[HSE06] (100) EuHfS3 surface (No. 62), 14.1 Å slab (remark: doubtful: it includes the strain energy of another functional's geometry): surface energy per unit area = 0.62 J m-2
[HSE06] CaPd2Ag4 (No. 139): density of states within about 0.4 eV of the Fermi energy = 0.254 states/eV per atom
[r2SCAN] Nb4B2SnGe (P-6m2): density of states within about 0.2 eV of the Fermi energy = 0.485 states/eV per atom
[r2SCAN+rVV10] TaWSSe3 (No. 187): density of states within about 0.4 eV of the Fermi energy = 0.380 states/eV per atom
[PBEsol] phi-AgIn2 (I4/mcm), Hg substituting for In, 1 in 16: density of states within about 0.4 eV of the Fermi energy = 0.365 states/eV per atom
[WC] ε-FeSi-type NiSi: density of states within about 0.4 eV of the Fermi energy = 0.355 states/eV per atom
[r2SCAN] (11-20) LaIrCoO6 surface (No. 149), 10.1 Å slab (remark: doubtful): largest local magnetic moment (spin contribution) = 1.955 Bohr magnetons
[r2SCAN+D3(BJ)-ATM] LiV3O8 (No. 11), neutral vacant oxygen site (Va_O) (site 5 of 8), 48 atoms/cell: net spin magnetic moment per cell = 2 Bohr magnetons, largest local magnetic moment (spin contribution) = 0.366 Bohr magnetons
[PBEsol] Ag2GaBO4 (No. 82): computed minimum direct band gap = 0.688 eV
[r2SCAN] Ta3Ru4Al (No. 166): density of states within about 0.4 eV of the Fermi energy = 0.743 states/eV per atom
[HSEsol] CaGe2As2 (No. 166), sheet, 1-layer slab: computed minimum direct band gap = 1.559 eV
[WC] (100) BaMgSnAs2 surface (No. 36), 4.5 Å slab: CBM depth below vacuum = 1.77 eV
[HSE12s] BaMnP2Se8 (P-3), (10-10) surface, 10.5 Å film: CBM depth below vacuum = 5.75 eV
[HSE06] CrTeBr (P-1): magnetic moment = 1.00 μB/atom
[PBEsol] (001) Au3Ag6In2 surface (No. 12), 10.1 Å slab: E_vac − E_F = 4.38 eV
[PBEsol] RbCo2Se2 (I4/mmm): density of states within about 0.2 eV of the Fermi energy = 0.811 states/eV per atom, spin polarization P close to the Fermi level = 34.36 %, largest local magnetic moment (spin contribution) = 0.791 Bohr magnetons; vs observed: ordered moment = 0.59 μB (single crystal, for Co, SQUID-VSM magnetisation)
[mBEEF] (11-20) CaAg2Se2 surface (No. 164), 4.3 Å slab (remark: doubtful: it includes the strain energy of another functional's geometry): surface energy per unit area = 0.39 J m-2
[HSE12s] (10-10) PtPd2Au surface (No. 166), 8.0 Å slab: E_vac − E_F = 5.26 eV
[PBEsol+DMFT] Ti2TaAl3 (No. 65): max. long-lived d moment (PM state) = 0.211 Bohr magnetons, max. d-shell μ_inst = 1.632 Bohr magnetons, quasiparticle mass enhancement = 1.169
[r2SCAN] TaNi3 (R-3m), (0001) surface, 19.2 Å film: density of states within about 0.2 eV of the Fermi energy = 0.391 states/eV per atom
[Stillinger-Weber (force field)] (110) Zn2SeTe surface (No. 122), 10.4 Å slab: surface energy per unit area = 0.82 J m-2
[rVV10] Ru2IrO6, (0001) film, ~8 Å thick ({111} of the parent cubic lattice): E_vac − E_F = 5.52 eV
[rSCAN] MgGaAlS3Se (No. 8): absorption edge at α = 10 μm⁻¹ = 3.819 eV, reflectance at 589 nm = 17.21 %, index of refraction n for 589 nm light = 2.418, extinction coefficient κ (λ = 589 nm) = 0.000, index of refraction n for 193 nm light = 2.757, extinction coefficient κ (λ = 193 nm) = 1.613
[PBEsol] BaCaZn2Ge2 (No. 164), neutral vacant zinc site (Va_Zn), vs. pure elements, 24 atoms/cell: E_form = 1.27 eV